At the MACE-MPA-0 (machine-learned potential) level, orthorhombic ordered In0.5Al0.5P [Pmmn] (remark: without LO-TO splitting) shows a highest phonon wavenumber at q = 0 (without LO–TO splitting) of 285 cm-1.
According to DFT-r2SCAN, tetragonal HfSb2 [P4/nmm] (remark: without LO-TO splitting) has a highest phonon wavenumber at q = 0 (without LO–TO splitting) of 198 cm-1.
According to DFT-r2SCAN, hexagonal Ni3Ge [P6_3/mmc] (+1.2% uniaxial strain along [1-100]) (remark: without LO-TO splitting) has a highest phonon wavenumber at q = 0 (without LO–TO splitting) of 303 cm-1.
According to DFT-r2SCAN, rhombohedral ordered Cd0.25Zn0.75O [R3m] (remark: without LO-TO splitting) has a highest phonon wavenumber at q = 0 (without LO–TO splitting) of 586 cm-1.
According to DFT-PBEsol, SrMgAuGa [R3m] (remark: without LO-TO splitting) has a highest phonon wavenumber at q = 0 (without LO–TO splitting) of 235 cm-1.
At the DFT-HSE06 level, orthorhombic BaCa2O3 [Immm] (on the lattice of BaSr2O3) (remark: without LO-TO splitting) shows a highest phonon wavenumber at q = 0 (without LO–TO splitting) of 336 cm-1.
According to DFT-r2SCAN, hexagonal Ti4ZnInN2 [P-6m2] (-3% uniaxial strain along [1-100]) (remark: without LO-TO splitting) has a highest phonon wavenumber at q = 0 (without LO–TO splitting) of 630 cm-1.
At the DFT-HSE06 level, SrNiO3 [P63mc] (remark: without LO-TO splitting) shows a highest phonon wavenumber at q = 0 (without LO–TO splitting) of 694 cm-1.
At the PET-OMat-S+D3(BJ) (machine-learned potential) level, monoclinic ordered GaTeBr0.5I0.5 [Cm] (remark: without LO-TO splitting) shows a highest phonon wavenumber at q = 0 (without LO–TO splitting) of 272 cm-1.
At the DFT-r2SCAN level, tetragonal CsCaP [P4/nmm] (+0.5% biaxial strain in the (001) plane) (remark: without LO-TO splitting) shows a highest phonon wavenumber at q = 0 (without LO–TO splitting) of 241 cm-1.
According to r2SCAN+D3(BJ), monoclinic KHS [P2_1/m] (+2.4% biaxial strain in the (001) plane) (remark: without LO-TO splitting) has a highest phonon wavenumber at q = 0 (without LO–TO splitting) of 2653 cm-1.
At the DFT-HSE06 level, tetragonal IrPt4 [I4/m] (remark: without LO-TO splitting) shows a highest phonon wavenumber at q = 0 (without LO–TO splitting) of 179 cm-1.
According to EAM (force field), rhombohedral Ti2CoAl3 [R-3m] (remark: doubtful: it relaxed to a cell whose proportions differ from the given one's by over 8%; without LO-TO splitting) has a highest phonon wavenumber at q = 0 (without LO–TO splitting) of 441 cm-1.
According to DFT-HSE06, orthorhombic LaZn3 [Pmmn] (remark: without LO-TO splitting) has a highest phonon wavenumber at q = 0 (without LO–TO splitting) of 200 cm-1.
According to DFT-r2SCAN, D03 Fe3Ge (-1.2% uniaxial strain along [111]) (remark: without LO-TO splitting) has a highest phonon wavenumber at q = 0 (without LO–TO splitting) of 295 cm-1.
At the DFT-r2SCAN level, monoclinic HfSn2PtS8 [C2/m] (+3% biaxial strain in the (100) plane, other dimensions held) (remark: without LO-TO splitting) shows a highest phonon wavenumber at q = 0 (without LO–TO splitting) of 330 cm-1.
According to DFT-PBEsol, InP (-0.75% biaxial strain in the (110) plane) (remark: without LO-TO splitting) has a highest phonon wavenumber at q = 0 (without LO–TO splitting) of 300 cm-1. Measurements on unstrained InP (zinc blende (B3), F-43m) find a highest zone-centre phonon of 306.9 cm⁻¹ (confocal micro-Raman).
According to DFT-PBEsol, orthorhombic PdB [Cmcm] (remark: without LO-TO splitting) has a highest phonon wavenumber at q = 0 (without LO–TO splitting) of 803 cm-1.
According to HSE06+D3, β-CuI [P-3m1] (remark: without LO-TO splitting) has a highest phonon wavenumber at q = 0 (without LO–TO splitting) of 153 cm-1. As measured, CuI (zinc blende (gamma), F-43m) has a highest zone-centre phonon of 133.3 cm⁻¹ (single crystal, 10 K, first-order Raman scattering).
At the AM05 level, cubic AlN [Fm-3m] (remark: without LO-TO splitting) shows a highest phonon wavenumber at q = 0 (without LO–TO splitting) of 469 cm-1. Experiment gives AlN (F-43m) a highest zone-centre phonon of 646 cm⁻¹ (film, infrared spectroscopic ellipsometry).
At the SevenNet-0 (machine-learned potential) level, tetragonal FeNi4 [I4/m] (remark: without LO-TO splitting) shows a highest phonon wavenumber at q = 0 (without LO–TO splitting) of 264 cm-1.
At the HISS level, rhombohedral Zn2BiSbO6 [R-3] (remark: without LO-TO splitting) shows a highest phonon wavenumber at q = 0 (without LO–TO splitting) of 717 cm-1.
At the DFT (LDA) level, 2H-Si (+2% biaxial strain in the (11-20) plane) (remark: without LO-TO splitting) shows a highest phonon wavenumber at q = 0 (without LO–TO splitting) of 496 cm-1. In the lab, unstrained Si (4-layer polytype, P63/mmc) shows a highest zone-centre phonon of 516 cm⁻¹ (powder, Raman at room temperature).
At the DFT-r2SCAN level, Sc3GeSe2 [Immm] (+1.5% uniaxial strain along [100]) (remark: without LO-TO splitting) shows a highest phonon wavenumber at q = 0 (without LO–TO splitting) of 250 cm-1.
At the DFT-PBEsol level, orthorhombic GeS2 [Fdd2] (+4.5% shear strain between [001] and [010]) (remark: without LO-TO splitting) shows a highest phonon wavenumber at q = 0 (without LO–TO splitting) of 428 cm-1.
At the DFT-PBEsol level, triclinic ordered Mo0.75W0.25O3 [P1] (-3% biaxial strain in the (001) plane) (remark: without LO-TO splitting) shows a highest phonon wavenumber at q = 0 (without LO–TO splitting) of 1024 cm-1.
According to MACE-MPA-0 (machine-learned potential), tetragonal Ca3Ir2Au [P4/mmm] (remark: without LO-TO splitting) has a highest phonon wavenumber at q = 0 (without LO–TO splitting) of 195 cm-1.
At the DFT-PBEsol level, NaBSiS4 [I-4] (remark: without LO-TO splitting) shows a highest phonon wavenumber at q = 0 (without LO–TO splitting) of 641 cm-1.
At the DFT-r2SCAN level, half-Heusler ZrPdSn (-1% biaxial strain in the (111) plane) (remark: without LO-TO splitting) shows a highest phonon wavenumber at q = 0 (without LO–TO splitting) of 203 cm-1.
At the DFT-r2SCAN level, tetragonal Cd2GeSe4 [I-42m] (+2.4% biaxial strain in the (001) plane, other dimensions held) (remark: without LO-TO splitting) shows a highest phonon wavenumber at q = 0 (without LO–TO splitting) of 275 cm-1.
According to DFT-PBEsol, La2W4SiGe3C2 [I4mm] (+0.8% uniaxial strain along [110]) (remark: without LO-TO splitting) has a highest phonon wavenumber at q = 0 (without LO–TO splitting) of 745 cm-1.
According to AM05, tetragonal CuAlSnTe4 [I-4] (remark: without LO-TO splitting) has a highest phonon wavenumber at q = 0 (without LO–TO splitting) of 308 cm-1.